triclinic Ga₂O (P1̄, #2) was studied in r2SCAN, where its net magnetic moment μ equals 0.00 μ_B/atom.
Within HSE06, triclinic Cs₃CdO₂(NO₃) (P1̄, #2) is found to have a calculated band gap of 2.33 eV.
Within r2SCAN+U, monoclinic Zn₃FeO₄ (P2₁, #4) is found to have a ρ of 5.47 g/cm³ and a formation energy ΔE_cp relative to the most competing phases of 23 meV/atom.
Within r2SCAN, orthorhombic HfFeSi₃ (Cmmm, #65) is found to have a max. atomic moment of 0.74 μB, a saturation magnetic polarisation J_s of 0.00 T, an absolute DOS spin polarization at E_F of 0.00 % and a min(E_non-FM) − E_FM of -27 meV per magnetic atom.
Within r2SCAN+rVV10, rhombohedral Sc₃HfFePd₃Sb₄ (R3m, #160) is found to have a mean atomic volume of 20.6 A^3/atom.
monoclinic HfRuTaO₇ (P2₁/c, #14) was studied in r2SCAN+rVV10, where its ρ equals 9.21 g/cm³, its formation energy ΔE_cp relative to the most competing phases equals 21 meV/atom and its crystal binding energy relative to isolated atoms equals 6.78 eV per atom.
orthorhombic MgFeGa (Pmma, #51) was studied in r2SCAN, where its ρ equals 5.35 g/cm³, its formation energy ΔE_cp relative to the most competing phases equals 41 meV/atom, its crystal binding energy relative to isolated atoms equals 3.18 eV per atom and its density of states at the Fermi level equals 0.36 per eV per atom.
tetragonal Bi₂FeTe₅ (I4/mmm, #139) was studied in r2SCAN+rVV10, where its formation enthalpy equals -0.01 eV per atom.
Within r2SCAN, orthorhombic Au₂TiSi (Cmcm, #63) is found to have a formation enthalpy of -0.35 eV per atom.
Within r2SCAN+U, monoclinic ZnMn₂(PO₄)₂·H₂O (P2₁/c, #14) is found to have a mean atomic volume of 10.8 A^3/atom. Experiment gives ZnMn2(PO4)2·H2O (P21/c) a volume of 10.78 Å³/atom (296 K, diffraction).
Within r2SCAN, monoclinic LaSmSiO₅ (C2/m, #12) is found to have a mean atomic volume of 13.8 A^3/atom.
Within r2SCAN, monoclinic LiScMg₂Cr₄Si₄ (Pm, #6) is found to have a max. atomic moment of 3.27 μB, a saturation magnetic polarisation J_s of 0.86 T, an absolute DOS spin polarization at E_F of 11 % and a min(E_non-FM) − E_FM of 5 meV per magnetic atom.